First-principles data

PET-OMat-S (machine-learned potential) run on sphalerite zinc telluride finished: volume per atom = 29.5 Å3/atom; vs expt.: volume 28.22 Å³/atom (diffraction)
vdW-DF3-opt1 run on zinc-blende ZnS (F-43m), biaxially strained by +1.6% in the (110) plane finished: volume per atom = 19.7 Å3/atom; vs expt.: unstrained ZnS (F-43m): volume 19.09 Å³/atom (diffraction)
HSE06+D3 run on Si3H12GaN (R3m) finished: volume per atom = 12.4 Å3/atom
optB88-vdW run on iridium monoboride (IrB) (P-6m2) finished: volume per atom = 11.0 Å3/atom
r²SCAN+rVV10 run on ordered Sc0.5Al0.5N (I4_1/amd), biaxially strained by -4.5% in the (110) plane finished: volume per atom = 9.3 Å3/atom
r²SCAN+rVV10 run on Al3AsSb2 (I-4m2), -3% uniaxial deformation along [001] finished: volume per atom = 26.7 Å3/atom
DFT (LDA) run on Cd2HgS2Te (P3m1) finished: volume per atom = 26.9 Å3/atom
Stillinger-Weber (force field) run on ordered Cd0.4Hg0.6S0.6Se0.4 (Imm2), biaxially strained by +1.2% in the (001) plane finished: volume per atom = 26.4 Å3/atom
HSEsol run on ordered Mg0.8Zn0.2S0.6Se0.4 (R3m) finished: volume per atom = 23.0 Å3/atom
PET-OMat-S (machine-learned potential) run on silver aluminate (AgAlO2) (P6_3/mmc) finished: volume per atom = 11.4 Å3/atom; vs expt.: volume 11.09 Å³/atom (diffraction)
r²SCAN+SOC run on Sc2Te (I4/mmm), biaxially strained by +3% in the (001) plane finished: volume per atom = 23.5 Å3/atom
DFT (LDA) run on ordered CdS0.5Se0.25Te0.25 (Amm2) finished: volume per atom = 26.6 Å3/atom
DFT-r2SCAN run on Au3Ga2 (P-3m1) finished: volume per atom = 18.9 Å3/atom
PET-MAD-S 1.6 (machine-learned potential) run on ordered AlP0.5As0.5 (Pmc2_1) finished: volume per atom = 21.7 Å3/atom
r²SCAN+D4 run on CsRbO2Cl (Cm) finished: volume per atom = 29.0 Å3/atom
PET-OMat-S (machine-learned potential) run on TaNi2Al (P4/mmm) finished: volume per atom = 13.1 Å3/atom
DFT-r2SCAN run on InB4PSb3As (P1) finished: volume per atom = 18.2 Å3/atom
optB86b-vdW run on Bi2S2Te (C2/m) finished: volume per atom = 28.8 Å3/atom
PET-MAD-S 1.6 (machine-learned potential) run on ordered Hf0.75Zr0.25C (P-6m2) finished: volume per atom = 12.6 Å3/atom
DFT-r2SCAN run on Ga5Al2P3Sb4 (R3m), at 1.5 gigapascals finished: volume per atom = 24.6 Å3/atom
DFT (LDA) run on Y4GaPS2 (P2/m) finished: volume per atom = 21.1 Å3/atom
OFR2 run on Sc4MoAl3 (I4/mmm) finished: volume per atom = 18.8 Å3/atom
optB86b-vdW run on Ba4RhAsCl2 (P2/m) finished: volume per atom = 34.0 Å3/atom
DFT-PBEsol run on TiPtCu2 (P4/mmm) finished: volume per atom = 13.4 Å3/atom
PET-OMAD-S (machine-learned potential) run on Ga (R-3m) finished: volume per atom = 21.4 Å3/atom; vs expt.: Ga (Cmcm): volume 18.63 Å³/atom (220 K, diffraction)
PET-OMAD-S (machine-learned potential) run on Ti5Pd (P4/mmm) (remark: doubtful: it relaxed to a cell whose proportions differ from the given one's by over 8%) finished: volume per atom = 16.1 Å3/atom
PET-MAD-S 1.6 (machine-learned potential) run on Zn4PbGeO8 (F-43m) finished: volume per atom = 11.3 Å3/atom
vdW-DF3-opt1 run on NaCl-type magnesium selenide finished: volume per atom = 20.3 Å3/atom
PET-OMat-S (machine-learned potential) run on ordered Co2Si0.25Ge0.75 (Pm-3m) finished: volume per atom = 13.1 Å3/atom
DFT-HSE06 run on ScIrSi3 (I4mm) finished: volume per atom = 16.1 Å3/atom
SevenNet-l3i5 (machine-learned potential) run on MgY2GeO6 (R-3) finished: volume per atom = 11.4 Å3/atom
MS-PBEl run on Cd3Ir2Ag (P4/mmm) finished: volume per atom = 17.1 Å3/atom